| Compound | Symmetry | System | experiment | Method | Remark | Result |
|---|---|---|---|---|---|---|
| LiOsF6 | R-3 | - | - | PBEsol | - | largest single-site spin moment (m_max) 1.347 μB |
| FeLuNO | P4/mmm, No. 123 | ↑↓↑↓ spin order | - | HSE06 | - | largest single-site spin moment (m_max) 3.426 μB; relative energy ΔE (FM start = 0) -1.525 meV per Fe atom |
| C4H10Br2CuN10 | P-1, No. 2 | - | - | HSEsol | - | largest single-site spin moment (m_max) 0.640 μB |
| GeO4V | I41md, No. 109 | - | - | HSE06 | - | largest single-site spin moment (m_max) 0.876 μB |
| LaMnO3 (lanthanum manganese oxide) | Imma, No. 74 | - | LaMnO3 (perovskite, Pnma): ordered moment = 3.9 μB (for Mn) | HSE06 | - | largest single-site spin moment (m_max) 3.890 μB |
| NiO6SeSr2 | I4/m, No. 87 | in the unit cell of Sr2NiTeO6 | - | LDA+U | - | largest single-site spin moment (m_max) 1.791 μB |
| cubic perovskite F3NiTl | Pm-3m, No. 221 | - | - | r²SCAN+SOC | not the ground state | largest single-site spin moment (m_max) 1.803 μB; magnitude of the largest atomic orbital magnetic moment 0.089 μB |
| Ba2NiO6U | Fm-3m, No. 225 | - | - | HSE06 | - | largest single-site spin moment (m_max) 1.716 μB |
| MgO3V | Cmcm, No. 63 | under biaxial strain of +2.4% in the (100) plane | - | r2SCAN | - | largest single-site spin moment (m_max) 1.035 μB; strain energy 12.84 meV atom⁻¹; average of the two in-plane principal stresses (tension taken as positive) 6.291 GPa |
| LaCmBr3Cl3 | P-6 | +3% uniaxial strain along [11-20], other dimensions held | - | MVS | - | largest single-site spin moment (m_max) 6.583 μB |
| CoF6Ga | R-3, No. 148 | in the unit cell of CrCoF6 | - | r2SCAN | - | largest single-site spin moment (m_max) 3.218 μB |
| CuMnO2 | P-1, No. 2 | under biaxial strain of +1% in the (001) plane | unstrained CuMnO2 (triclinic low-temperature crednerite (C-1 setting), P-1): ordered moment = 3.03 μB (for Mn, 4 K, neutron powder diffraction) | PBEsol | - | largest single-site spin moment (m_max) 3.492 μB; strain energy 1.010 meV atom⁻¹; average of the two in-plane principal stresses (tension taken as positive) 1.734 GPa |
| TiHf2VO8 | C222 | +2% biaxial strain in the (100) plane | - | HSE12 | - | largest single-site spin moment (m_max) 0.885 μB |
| Ag2Cr3NbS8 | R-3m | spins parallel | - | PBEsol | - | largest single-site spin moment (m_max) 2.750 μB; DOS near E_F (about ±0.4 eV) 0.376 states/eV per atom; spin polarization near E_F 36.86 % |
| BrCl5Cs2Mn | I4mm, No. 107 | ↑↑↓ spin order | - | HSE12s | - | largest single-site spin moment (m_max) 3.559 μB; energy relative to the solution from a ferromagnetic initial guess -2.184 meV per Mn atom |
| S2Se4V2W | P3m1, No. 156 | +1.5% [11-20]/[1-100] shear strain | - | HSE06+D3(BJ) | - | largest single-site spin moment (m_max) 1.239 μB |